Computed values

crystal & symmetry & system & method & remark & result & experiment \\
\hline
PdHg2Zn & Pmm2 & -3% biaxial strain in the (001) plane & GGA-PBEsol & - & lattice parameter along the a axis 2.993 Å; b-axis lattice constant 4.358 Å; unit-cell parameter c 5.274 Å; volumetric mass density 13.83 g/cc; average nearest-neighbor distance ⟨dNN⟩ 2.728 Å; shortest center-to-vertex distance in the Hg coordination polyhedron 2.811 Å & - \\
trigonal Pt2ZrSe6 & P-3m1 & -2% uniaxial strain along [1-100] & GFN1-xTB (tight binding) & doubtful: it relaxed to a cell whose proportions differ from the given one's by over 8% & V/N 20.2 Å^3/atom & - \\
AgCu6In5 & P3m1 & at 2 GPa & GGA-PBEsol & - & V/N 16.8 Å^3/atom & - \\
HfTiNb2C2N2 & P3m1 & +2% uniaxial strain along [11-20], other dimensions held & MS2 & - & theoretical energy band gap 0.00 eV & - \\
Zn2Te3O8 & C2/c & +3% biaxial strain in the (001) plane & GGA-PBEsol & - & lattice parameter along the a axis 12.95 Å; b-axis lattice constant 5.365 Å; unit-cell parameter c 11.44 Å; volumetric mass density 5.438 g/cc; average nearest-neighbor distance ⟨dNN⟩ 1.939 Å; shortest center-to-vertex distance in the Zn coordination polyhedron 2.013 Å & Zn2Te3O8 (C2/c): a = 12.673 Å (powder X-ray diffraction, on the paper's own axes) \\
monoclinic InAl3AsBi3 & Cm & - & r²SCAN & - & average Bi-site bond length (4 nearest neighbors) 2.784 Å & - \\
trigonal NiPtCo & P3m1 & - & r²SCAN+rVV10 & - & average DOS within approximately ±0.2 eV of the Fermi level 0.977 states/eV per atom; average vF 3.794 10⁵ m/s; spin polarization P close to the Fermi level -69.20 %; maximum local spin moment 2.013 μB & - \\
monoclinic Al2GaScN4 & Pm & - & GGA-PBE & - & formation energy from the elements -1.17 eV per atom & - \\
monoclinic Mo2WS6 & Cm & +1.5% uniaxial strain along [010] & GFN1-xTB (tight binding) & doubtful: it relaxed to a cell whose proportions differ from the given one's by over 8% & energy difference ΔE with respect to the unstrained lattice 1.872 meV atom⁻¹; uniaxial stress σ (positive in tension) 2.257 GPa & - \\
triclinic GeSc2Se2Te2 & P1 & - & GGA-PBEsol & - & V/N 25.3 Å^3/atom & - \\
wurtzite ZnO & - & +2.4% uniaxial strain along [0001], other dimensions held & GGA-PBE & - & energy difference ΔE with respect to the unstrained lattice 4.109 meV atom⁻¹; uniaxial stress σ (positive in tension) 4.737 GPa & - \\
hexagonal Al3ScC3 & P6_3/mmc & +1.5% biaxial strain in the (0001) plane & r²SCAN & - & V/N 11.9 Å^3/atom & unstrained Al3ScC3 (P63/mmc): volume 11.68 Å³/atom (diffraction) \\
rocksalt SnTe & Fm-3m & +1.5% biaxial strain in the (001) plane & GGA-PBE & - & energy difference ΔE with respect to the unstrained lattice 5.496 meV atom⁻¹; average in-plane stress (σxx + σyy)/2 (tensile > 0) 1.661 GPa & - \\
tetragonal Hf2Cu2RbCsN4 & I-42m & +1% biaxial strain in the (001) plane & HSEsol & - & theoretical energy band gap 1.09 eV & - \\
orthorhombic SnSiO4 & Cmmm & - & PBE+U & - & harmonic average of the effective mass of holes over crystal directions 1.433 m₀ & - \\
Ni4SiGe3 & Cm & - & r²SCAN+rVV10 & - & average DOS within approximately ±0.2 eV of the Fermi level 0.341 states/eV per atom & - \\
trigonal GaAlN2 & P3m1 & - & SevenNet-0 (machine-learned potential) & - & V/N 11.2 Å^3/atom & - \\
cubic Ni4Mn3CaO12 & Im-3 & - & r²SCAN & - & maximum local spin moment 3.770 μB & - \\
tetragonal GeZrO3 & I4/m & at 0.5 GPa & rev-vdW-DF2 & - & volumetric strain -2.265 % & - \\
rocksalt AgF & Fm-3m & - & PET-MAD-S 1.6 (machine-learned potential) & without LO-TO splitting & ω_max(Γ) 201 cm⁻¹ & zone-centre TO phonon 5.1 THz (NaCl structure) \\
rocksalt ScN & - & - & GGA-PBEsol & - & Poisson's ratio (Hill) 0.191; polycrystalline longitudinal sound velocity 9.979 km s⁻¹; polycrystalline shear wave velocity 6.165 km s⁻¹; θD^el 905.3 K & Debye temperature 721 K \\
Rb3Cl2Br & P-6m2 & -2.4% uniaxial strain along [0001] & GGA-PBE & - & average lateral strain 0.656 % & - \\
tetragonal PdCoFe2 & P4/mmm & - & MACE-MPA-0 (machine-learned potential) & - & lowest optical-branch frequency at the BZ center (negative for an imaginary mode) 56.04 cm⁻¹ & - \\
orthorhombic In2PdLa & Cmmm & - & revPBE & - & average DOS within approximately ±0.2 eV of the Fermi level 0.597 states/eV per atom & - \\
tetragonal Ni3Mn3Fe2 & P-4m2 & on the lattice of Fe2Pt3Ni3 & GGA-PBEsol & - & total magnetic moment per atom 2.23 μ_B/atom & - \\
rhombohedral AuSbO2 & R-3m & at 10 GPa & PBE+D3(BJ) & doubtful & average DOS within approximately ±0.2 eV of the Fermi level 0.068 states/eV per atom & - \\
fct PtFe & - & - & GGA-PBEsol & - & average DOS within approximately ±0.2 eV of the Fermi level 0.642 states/eV per atom; average vF 5.173 10⁵ m/s; spin polarization P close to the Fermi level -35.57 %; maximum local spin moment 2.842 μB & ordered moment 2.8 μB (for Fe, by neutron diffraction, on a bulk sample) \\
GeP & - & two-dimensional (2D) nanosheet, +1.2% biaxial strain in its plane & GGA-PBEsol & - & average nearest-neighbor distance ⟨dNN⟩ 2.355 Å; height difference Δz between the highest and lowest atoms 4.911 Å; shortest center-to-vertex distance in the P coordination polyhedron 2.345 Å; maximum distance from P to its first-shell neighbors 2.383 Å & - \\
In2GaP3 & P3m1 & - & HSE & - & theoretical smallest direct gap 1.459 eV & - \\
orthorhombic AuCoNbLa & Amm2 & on the lattice of LaZrCoAu & GGA-PBEsol & - & average nearest-neighbor distance ⟨dNN⟩ 2.621 Å; average Nb-site bond length (7 nearest neighbors) 2.882 Å & - \\
hexagonal NbSSe & P-6m2 & - & r²SCAN+rVV10 & - & average DOS within approximately ±0.2 eV of the Fermi level 0.868 states/eV per atom & - \\
tetragonal HgZnS2 & P-4m2 & - & PBE+D4 & - & harmonic average of the effective mass of holes over crystal directions 0.173 m₀; polycrystalline shear modulus in the Voigt-Reuss-Hill approximation 21.06 GPa; modulus of elasticity (Hill average) 57.13 GPa; elastic stiffness c11 100.3 GPa; elastic stiffness c12 37.70 GPa & - \\